Comparing methods with experiment: volume

Cu3PS4 (Pmn21). Calculations give 17.61 Å³/atom with PBE, 16.23 Å³/atom with LDA and 17.14 Å³/atom with r2SCAN. Measurements give 17.52 Å³/atom (diffraction).

ilmenite NaBiO3. Calculations give 15.13 Å³/atom with PBE, 13.76 Å³/atom with LDA and 14.52 Å³/atom with PBEsol. In the lab it is 14.31 Å³/atom (diffraction) and 14.30 Å³/atom (diffraction).

Na2Hf(OH)6 (R-3). Calculations give 9.42 Å³/atom with r²SCAN+rVV10. In the lab it is 9.84 Å³/atom (diffraction).

CsAuSe (Cmcm). Calculations give 32.86 Å³/atom with LDA, 35.35 Å³/atom with PBEsol and 39.45 Å³/atom with PBE. Measurements give 35.34 Å³/atom (diffraction).

C7H8BBrO3 (P-1). Calculations give 10.34 Å³/atom with r²SCAN+rVV10. Measurements give 11.04 Å³/atom (296 K, diffraction).

Rb2B4O7 (P-1). Calculations give 12.8 Å³/atom with r2SCAN. In the lab it is 12.80 Å³/atom (diffraction).

usovite (Ba2CaMgAl2F14). Calculations give 12.64 Å³/atom with r²SCAN+rVV10 and 12.85 Å³/atom with r2SCAN. Measurements give 12.85 Å³/atom (diffraction).

C2H8ClN5O (P-1). Calculations give 9.489 Å³/atom with rVV10, 9.419 Å³/atom with r²SCAN+D4 and 9.68 Å³/atom with HSE06+D3(BJ). Experiment gives 9.67 Å³/atom (120 K, diffraction).